Calculated properties

1. orthorhombic Mo3AlGa2Sb3 (space group Fmm2, #42), -0.8% (100) biaxial strain: DFT-HSE06 V/N 16.7 A^3/atom
2. orthorhombic IrRuSi2 (space group Pmn21, #31): optB88-vdW V/N 14.0 A^3/atom
3. monoclinic CdIn2S2Se2 (space group C2, #5): DFT-PBEsol V/N 26.7 A^3/atom
4. rhombohedral Ca2Pt3Au (space group R-3m, #166): DFT-r2SCAN V/N 19.2 A^3/atom
5. trigonal CoNiW2P4 (space group P-3m1, #164): OFR2 V/N 13.2 A^3/atom
6. L12 Fe3Ga: PET-OMat-S (machine-learned potential) V/N 12.2 A^3/atom; vs experiment: volume 12.45 Å³/atom (diffraction)
7. tetragonal Al2CO (space group P-4m2, #115): PET-OMAD-S (machine-learned potential) V/N 11.0 A^3/atom
8. orthorhombic TaRh2 (space group Cmcm, #63): DFT-r2SCAN V/N 15.1 A^3/atom
9. orthorhombic ordered Sn0.125Ge0.125Si0.75 (space group Pmm2, #25), pressurized to 4 GPa: GFN1-xTB (tight binding) V/N 22.3 A^3/atom
10. rhombohedral K2AuF (space group R-3m, #166): SevenNet-l3i5 (machine-learned potential) V/N 28.4 A^3/atom
11. monoclinic Cr2MoRh6Pt3 (space group C2/m, #12): DFT-HSE06 V/N 14.0 A^3/atom
12. tetragonal ordered InP0.8Sb0.2 (space group I-4, #82): GFN1-xTB (tight binding) V/N 27.8 A^3/atom